Computed values

ordered Si0.5Ge0.5 (space group P-6m2); PBEsol; average volume per atom 21 Å³ per atom
PtTe2, ultrathin sheet, +1.5% uniaxial strain along a shortest lattice vector; PBEsol; E_vac − E_CBM 4.1 eV
NbLiCl3 (space group P6_3/mmc); PBEsol; calculated VBM–CBM gap 0.0 eV
B2 RuZr; LAK; average volume per atom 18 Å³ per atom; vs experiment: volume 17.16 Å³/atom (diffraction)
ordered In0.5Ga0.5Te (space group I222), -1.5% biaxial strain in the (001) plane; PET-MAD-S 1.6 (machine-learned potential); average volume per atom 30 Å³ per atom
ZrGe2 (space group Cmcm), +1.2% uniaxial strain along [100]; PBEsol; average volume per atom 18 Å³ per atom; vs experiment: unstrained ZrGe2 (Cmcm): volume 17.78 Å³/atom (diffraction)
Ti5C2N3 (space group I4/mmm), -3% uniaxial strain along [001]; PBE; mean ε_trans 0.579 %
L10 PdPt (space group P4/mmm), -0.5% biaxial strain in the (001) plane; PBEsol; cell parameter a 2.738 angstrom; lattice parameter c 3.927 angstrom; ρ_calc 17.01 g/cc; average nearest-neighbor distance 2.738 angstrom; shortest Pt–X distance (X in the first shell) 2.738 angstrom; distance from Pt to its farthest first-shell neighbor 2.757 angstrom
FeTiLa2O6 (space group Fm-3m); PET-OMat-S (machine-learned potential); polycrystalline longitudinal sound velocity 6.167 km s⁻¹; isotropic aggregate VS 3.363 km s⁻¹; Debye temperature derived from elastic moduli 487.5 K
ordered HfS1.25Te0.75 (space group Cm); PBEsol; ρ_calc 6.999 g/cc; average nearest-neighbor distance 2.606 angstrom; cell parameter a 12.76 angstrom; b lattice parameter 7.528 angstrom; lattice parameter c 7.604 angstrom; ∠(a, c) of the conventional cell 125.3 deg
NaCl-type ScSb; PBE; ρ_calc 5.442 g/cc; average nearest-neighbor distance 2.941 angstrom; cell parameter a 5.882 angstrom; average distance from the Sb site to its 6 nearest neighbors 2.941 angstrom; vs experiment: a = 5.859 Å (diffraction)
B2 ZnAu (space group Pm-3m); PBEsol; average volume per atom 15 Å³ per atom; vs experiment: volume 15.48 Å³/atom (diffraction)
defect chalcopyrite CdAl2Te4 (space group I-4), +3% biaxial strain in the (001) plane, other dimensions held; HSE06; calculated minimum direct energy gap 2.498 eV
AlBN2 (space group P3m1), -3% uniaxial strain along [11-20], other dimensions held; GW (G₀W₀@PBE); calculated VBM–CBM gap 5.3 eV
I-AuBr (space group I41/amd), +2% biaxial strain in the (110) plane, other dimensions held; LDA (remark: doubtful: it relaxed to a cell whose proportions differ from the given one's by over 8%); calculated minimum direct energy gap 1.352 eV
ZrTi2PbS6 (space group P4/mmm); PBEsol; ΔEf -0.9 eV/atom